## Cs$_2$TiBrI$_2$Cl$_3$ [Cm]
optB88-vdW results
remark: doubtful
electron band mass: 1.94 m₀

## InGaScAlO$_6$ [Cm]
DFT-PBEsol results
mean Al–neighbor distance (4 nearest neighbors): 1.820 Å
mean Sc–neighbor distance (4 nearest neighbors): 1.995 Å

## BN [P-6m2], two-dimensional (2D) nanosheet, 2-layer-thick film
PBE0 results
remark: doubtful
ionisation energy: 7.03 eV

## CSi3 [P3m1]
GFN1-xTB (tight binding) results
density of states N(E) averaged over approximately E$_F$ ± 0.4 eV: 0.089 states/eV per atom

## Ta$_3$CrSe$_8$, two-dimensional (2D) nanosheet
DFT (LDA) results
work function φ: 5.01 eV

## MgSiO$_3$ [C2/m], substitutional nitrogen on the oxygen site (site 2 of 3), 1 of 18 replaced
SevenNet-0+D3(BJ) (machine-learned potential) results
substitution energy: 5.48 eV

## zinc-blende GaN
CHGNet 0.3.0 (machine-learned potential) results
volume per atom: 11.7 A^3/atom
experiment: GaN (P63mc): volume = 11.52 Å³/atom (diffraction)

## Sn$_2$SSe$_3$ [Cm], two-dimensional (2D) nanosheet, 3-layer-thick film
PBEsol+D3 results
remark: doubtful
CBM depth below vacuum: 5.25 eV

## Cu, (111) face, 4.2 Å thick
DFT-r2SCAN results
remark: doubtful: it includes the strain energy of another functional's geometry
surface energy σ: 1.53 J m⁻²
experiment: Cu (fcc, Fm-3m): mean surface energy = 1.75 J/m²

## Ruddlesden-Popper Ba2PbO4 [I4/mmm]
DFT-PBE results
calculated lowest direct band-gap energy E$_{dir}$: 1.519 eV

## Cd$_5$S$_2$Se$_2$Te [I-4m2], (100) face, 8.6 Å thick
HSEsol results
CBM depth below vacuum: 4.08 eV

## Mn$_2$ZnTe$_3$ [P-3m1], neutral manganese on the tellurium site (next to 3 Mn and 3 Zn), vs. pure elements, 24 atoms/cell
DFT-PBEsol results
defect formation enthalpy ΔH$_f$: 1.90 eV

## hexagonal ZnTe [P6$_3$mc], (10-10) face, 11.1 Å thick
HSE06@PBE results
CBM depth below vacuum: 3.06 eV
experiment: ZnTe (F-43m): electron affinity = 3.5 eV (approximate value)

## Ca$_2$WSeO$_8$ [I-4]
DFT-PBE results
bulk modulus B: 76 GPa

## InGaAlAs$_3$ [Cm], (010) face, 8.3 Å thick
HSE06@PBE results
ionisation energy: 5.45 eV

## PdNiSi2 [P21], (001) surface, 13.9 Å film
DFT-PBEsol results
density of states N(E) averaged over approximately E$_F$ ± 0.2 eV: 0.399 states/eV per atom

## Mo$_3$Se$_2$S$_4$, neutral sulfur on the selenium site in a sheet, 36-atom supercell
vdW-DF2 results
calculated largest energy gap near the Fermi level: 1.541 eV
calculated HOMO-LUMO gap: 1.541 eV

## Ni [Fm-3m], (111) surface, 14.0 Å film
DFT-PBEsol results
surface energy σ: 2.31 J m⁻²
experiment: Ni (Fm-3m): mean surface energy = 1.94 J/m² (at melting point, in vacuum, zero creep)

## K$_2$PdCl$_4$ [P4/mmm], substitutional antimony on the palladium site, 1 of 4 replaced
DFT-PBE results
cell spin magnetic moment: 1 μB
maximum spin magnetic moment on a single atom: 0.271 μB

## Ga$_4$Al$_2$As$_3$P$_3$ [P1]
MS2 results
remark: doubtful
electron band mass: 0.21 m₀

## B1 HfC, (110) face, 11.3 Å thick
DFT (LDA) results
nearest-neighbor distance averaged over all atoms: 2.230 Å
film thickness measured between the outermost atomic centers: 9.599 Å
minimum atomic pair distance r$_{min}$: 2.154 Å

## CoNiSi$_4$ [I4$_1$/amd], (110) face, 3.8 Å thick
DFT-r2SCAN results
density of states N(E) averaged over approximately E$_F$ ± 0.2 eV: 0.452 states/eV per atom

## RuTi [R-3m]
DFT-PBEsol results
volume per atom: 14.1 A^3/atom
experiment: RuTi (Pm-3m): volume = 14.42 Å³/atom (diffraction)

## bcc Fe [Im-3m], (110) surface, 13.8 Å film
DFT-PBE results
net magnetic moment μ: 2.26 μB/atom